First-principles data

We ran r²SCAN on triclinic SnSiGeO6 (P1) (+1.6% biaxial strain in the (010) plane) and found that its a is 4.956 Å, its unit-cell parameter b is 5.146 Å, its unit-cell edge length c is 5.848 Å, its mass density is 3.989 g cm⁻³, its mean NN distance is 1.699 Å and its minimum first-shell coordination distance d_min of Si is 1.617 Å.
When orthorhombic TiNbMo14 (Cmmm) is calculated with r²SCAN, the a is 6.329 Å, the unit-cell parameter b is 8.956 Å, the unit-cell edge length c is 8.928 Å, the mass density is 9.740 g cm⁻³, the mean NN distance is 2.722 Å and the minimum first-shell coordination distance d_min of Ti is 2.742 Å.
We ran r²SCAN on orthorhombic In2AlAs3 (Imm2) and found that its a is 4.211 Å, its unit-cell parameter b is 12.63 Å, its unit-cell edge length c is 5.960 Å, its mass density is 5.042 g cm⁻³ and its mean NN distance is 2.518 Å.
We ran HSE on RbCrS2O8 (P-3) and found that its a is 4.827 Å, its unit-cell edge length c is 8.511 Å, its mass density is 3.187 g cm⁻³ and its mean NN distance is 1.631 Å. In experiments on it, a = 4.785, c = 8.368 Å (298 K, neutron powder diffraction).